CsRb₃Au₂HCl (No. 6) / HISS / hole eff. mass (directional harmonic avg.) 0.936 m_0 / arithmetic mean of the Voigt and Reuss shear moduli 5.61 GPa / isotropic Young's modulus in the Voigt–Reuss–Hill (VRH) scheme 14.32 GPa / Γ-point frequency of the computational cell's topmost phonon branch 474.3 1/cm / formation energy referenced to the P2/m phases of Cs₄Au₂HCl and Rb₄Au₂HCl 1.175 meV atom⁻¹ / Poisson's ratio (Hill) 0.276
RbYRuH₆ (No. 216) / MACE-MPA-0 (machine-learned potential) / lowest zone-centre optic mode frequency (negative when imaginary) 96.06 1/cm
GeNb₂GaSb₂ (No. 115) / PBEsol / average DOS within approximately ±0.2 eV of the Fermi level 0.329 states/eV per atom / arithmetic mean of the Voigt and Reuss shear moduli 99.05 GPa / isotropic Young's modulus in the Voigt–Reuss–Hill (VRH) scheme 239.3 GPa / C11 227.7 GPa / C12 94.54 GPa / C13 79.59 GPa
ZrHfNbN₃ (No. 156), -2.25% biaxial strain in the (0001) plane / r²SCAN (remark: doubtful) / energy relative to the unstrained structure 17.56 meV atom⁻¹
CaCo₂Si₂ (No. 139) / HSEsol / average DOS within approximately ±0.2 eV of the Fermi level 0.218 states/eV per atom
VCo2 (Immm) / AM05 / average DOS within approximately ±0.2 eV of the Fermi level 1.428 states/eV per atom / average electron speed at the Fermi level 2.392 10⁵ m/s / DOS spin polarization near EF -36.58 % / max. atomic spin moment ms 0.773 Bohr magnetons
MgCdZn5O7 (R3m) / MACE-MPA-0 (machine-learned potential) / C44 29.28 GPa / Poisson's ratio (Hill) 0.359 / polycrystalline longitudinal elastic wave velocity vl 5.624 km s⁻¹ / transverse acoustic velocity vT in polycrystalline form 2.639 km s⁻¹ / Debye temperature from elastic wave velocities 376.4 K
K₂NaCuF₆ (No. 225) / HISS / computed bandgap 5.06 eV
ZrIn₂Ga (No. 139) / r²SCAN / ρab (phonon-limited, 300 K) 11.20 μΩ-cm / c-axis electron-phonon resistivity at 300 K 11.88 μΩ-cm / electron-phonon coupling strength λ 0.220 / mean free path of electrons at 300 K 16.22 nm
Au₂SiSb (No. 160), on the lattice of Au2GaSb / PBEsol / average DOS within approximately ±0.2 eV of the Fermi level 0.465 states/eV per atom / average electron speed at the Fermi level 8.617 10⁵ m/s / direction-averaged Drude plasma frequency 7.095 eV / ħω_p,ab 7.200 eV / Drude plasma energy ħω_p along the c axis 6.880 eV / ⟨ρλ⟩ (orientational average) 9.292 10⁻¹⁶ Ω m²
TiNiCu (No. 63) / BEEF-vdW / average DOS within approximately ±0.2 eV of the Fermi level 1.038 states/eV per atom
Pd₂SiGe₂ (No. 8) / HSE06 / ΔHf -0.27 eV/atom
Mg₂PtZn (No. 123) / r²SCAN / ρ 7.962 g/cm3 / mean nearest-neighbour distance 2.776 Å / lattice constant a 4.242 Å / length of lattice vector c 3.583 Å / average nearest-neighbor distance at the 12-coordinate Zn site 2.850 Å
K2ScSbTe2S2 (P2/m) / SevenNet-0+D3(BJ) (machine-learned potential) / arithmetic mean of the Voigt and Reuss shear moduli 14.15 GPa / isotropic Young's modulus in the Voigt–Reuss–Hill (VRH) scheme 37.22 GPa / Γ-point frequency of the computational cell's topmost phonon branch 213.2 1/cm / Poisson's ratio (Hill) 0.315 / polycrystalline longitudinal elastic wave velocity vl 3.600 km s⁻¹ / transverse acoustic velocity vT in polycrystalline form 1.870 km s⁻¹
Mg₃IrAu₂ (No. 123) / PBEsol / intrinsic resistivity at 300 K 7.6 μΩ-cm
Cu₂SnSTe₂ (No. 36) / HSE06 / ΔHf -0.27 eV/atom
Cs₂La₂SSe₃ (No. 156), +1.5% biaxial strain in the (0001) plane, other dimensions held / rMS-RPBEl / energy relative to the unstrained structure 3.497 meV atom⁻¹ / avg. in-plane stress (+ = tension) 1.073 GPa
LaPdAs (No. 109) / PBEsol / ΔHf -1.22 eV/atom
Mg₄ZnGa (No. 123) / SevenNet-0 (machine-learned potential) / arithmetic mean of the Voigt and Reuss shear moduli 8.25 GPa / isotropic Young's modulus in the Voigt–Reuss–Hill (VRH) scheme 23.24 GPa / C11 51.18 GPa / C12 39.03 GPa / C13 40.32 GPa / C33 42.67 GPa
GaInNAs (No. 31) / r²SCAN / ΔHf -0.25 eV/atom
BaSrBiBr (No. 166) / r²SCAN+SOC / V/N 42.4 A^3/atom
InAlP₂ (No. 160) / HSE06 / V/N 23.0 A^3/atom
zinc blende cadmium selenide / AFQMC / V/N 28.2 A^3/atom; vs experiment: CdSe (P63mc): volume 28.05 Å³/atom (diffraction)
Hf₂SnSb₃ (No. 115) / HSE06 / average DOS within approximately ±0.4 eV of the Fermi level 0.278 states/eV per atom